First-principles data

crystal & space group & case & functional & remark & result & lab value \\
\hline
Sb4Se3Te3 & P-1 & (001) plane strained biaxially by -1% & PBE+D3(BJ) & doubtful: it relaxed to a cell whose proportions differ from the given one's by over 8% & energy relative to the unstrained structure 1.451 meV/atom; mean biaxial stress (tension positive) -0.785 GPa & - \\
As2Se3 & - & nanosheet & DFT (LDA) & - & ionization energy 5.28 eV & - \\
rock-salt CaO & Fm-3m & - & PET-MAD-S 1.6 (machine-learned potential) & - & polycrystalline longitudinal sound velocity 7.931 km s⁻¹; aggregate shear-wave velocity V_S 4.808 km s⁻¹; elastic-constant Debye temperature T_D 659.4 K & longitudinal speed of sound = 8.211 km/s (rock salt, single crystal, 298 K, Hill average from single-crystal constants, ultrasonic pulse), transverse speed of sound = 4.92 km/s (rock salt, 298 K, Hill average of single-crystal constants, ultrasonic pulse), Debye temperature = 674.4 K (rock salt, 298 K, from elastic constants, Hill average, pulse ultrasonics) \\
LiZnPS4 & I-4 & at a pressure of 1 GPa & DFT-r2SCAN & without LO-TO splitting & maximum zone-center phonon frequency (no LO-TO splitting) 555 cm⁻¹ & - \\
ZnO & R-3m & on the lattice of NiO & DFT-PBEsol & - & calculated E_g 1.35 eV & unstrained ZnO (phase not stated): band gap = 3.25 eV (nominal ZnOx contact layer) \\
TiS2 & P-3m1 & - & PBE+D3(BJ) & - & density 3.456 g/cc; average nearest-neighbor distance 2.408 Å; unit-cell parameter a 3.356 Å; unit-cell edge length c 5.516 Å; average of the 6 shortest interatomic distances from the Ti site 2.408 Å & density = 3.22 g/cm³ (approximate), a = 3.408, c = 5.7 Å (hexagonal) \\
ZrTiO4 & Cmmm & (001) plane strained biaxially by -0.5% & DFT (LDA) & - & calculated E_g 2.03 eV & unstrained ZrTiO4 (alloy, Pbcn): band gap = 3.65 eV (diffuse reflectance at room temperature) \\
Hf3ZrS8 & P-3m1 & cell parameters taken from Hf3TiS8 & rVV10 & - & average nearest-neighbor distance 2.560 Å; average of the 6 shortest interatomic distances from the Zr site 2.569 Å & - \\
SbInSeTe2 & - & nanosheet & DFT-HSE06 & doubtful & conduction band minimum below the vacuum level 4.11 eV & - \\
Sc2YAlO6 & P-6m2 & - & DFT-PBEsol & - & enthalpy of formation -3.31 eV atom⁻¹ & - \\
FeCo2Ni & P4/mmm & - & DFT-PBEsol & - & calculated E_g 0.00 eV & - \\
MnAlBO4 & Ccc2 & - & DFT-r2SCAN & - & net spin moment 0.00 μ_B/atom & - \\
NaLaHf2O6 & P4/mmm & - & DFT-PBE & without LO-TO splitting & maximum zone-center phonon frequency (no LO-TO splitting) 776 cm⁻¹ & - \\
YInAlN3 & P4mm & at 6 GPa & DFT-PBEsol & - & unit-cell parameter a 3.258 Å; unit-cell edge length c 13.22 Å; density 6.454 g/cc; average nearest-neighbor distance 2.123 Å; shortest N nearest-neighbour distance 2.018 Å; longest center-to-vertex distance in the N coordination polyhedron 2.560 Å & - \\
BiFeAl2O6 & R3 & - & DFT-HSE06 & not the ground state & highest spin magnetic moment among all atomic sites 4.037 μB & - \\
WMoRu2Co4 & Amm2 & - & PET-OMat-S (machine-learned potential) & without LO-TO splitting & maximum zone-center phonon frequency (no LO-TO splitting) 267 cm⁻¹ & - \\
2H-SiGe & - & - & MS2 & doubtful: it includes the strain energy of another functional's geometry & E − E(Imm2) 27.65 meV/atom & - \\
VTiO3 & Pm-3m & at a pressure of 4 GPa & DFT (LDA) & - & V/N 10.4 Å³ per atom & - \\
LaYCo2O6 & P-3m1 & - & DFT-HSE06 & not the ground state & highest spin magnetic moment among all atomic sites 1.772 μB & - \\
HfNbC2 & Fd-3m & - & MACE-MPA-0 (machine-learned potential) & - & enthalpy of formation -0.81 eV atom⁻¹ & - \\
NiAgIn2 & C2/m & - & DFT-PBEsol & - & enthalpy of formation -0.08 eV atom⁻¹ & - \\
SnTiO2S & P4/mmm & - & DFT-PBE & - & enthalpy of formation -1.67 eV atom⁻¹ & - \\
In2NAs & P-4m2 & - & MACE-MPA-0 (machine-learned potential) & - & V/N 21.8 Å³ per atom & - \\
RbCs4I3Br2 & P4/mmm & - & DFT-PBEsol & - & lowest ω_opt(Γ) (< 0 if imaginary) 19.47 cm⁻¹ & - \\
B1 GdN & - & (110) plane strained biaxially by +0.5% & r2SCAN+D3(BJ) & - & highest spin magnetic moment among all atomic sites 6.791 μB & GdN (Fm-3m): ordered moment = 7 μB (film, 79.4 nm, for Gd, SQUID saturation magnetisation) \\
CrN & I4/mmm & -3% biaxial strain in the (001) plane & DFT (LDA) & - & calculated E_g 0.00 eV & - \\
Mg2FeH6 & Fm-3m & - & DFT-r2SCAN & without LO-TO splitting & maximum zone-center phonon frequency (no LO-TO splitting) 1993 cm⁻¹ & highest zone-centre phonon = 1873 cm⁻¹ (Raman and inelastic neutron scattering) \\
TiTaTe4 & P-3m1 & - & rev-vdW-DF2 & - & DOS within ~0.2 eV of E_F 0.620 states/eV per atom & - \\
Pb3Sn2S2Se3 & R3m & - & MACE-MPA-0 (machine-learned potential) & without LO-TO splitting & maximum zone-center phonon frequency (no LO-TO splitting) 224 cm⁻¹ & - \\
Mo3ReS8 & Imm2 & (010) plane strained biaxially by -1% & vdW-DF2 & - & calculated E_g 0.00 eV & - \\
La5In3 & P63/mcm & - & PET-MAD-S 1.6 (machine-learned potential) & without LO-TO splitting & maximum zone-center phonon frequency (no LO-TO splitting) 117 cm⁻¹ & - \\
GeSi2O6 & C2 & (001) plane strained biaxially by -1% & DFT-PBE & - & electron band mass 0.54 m0 & - \\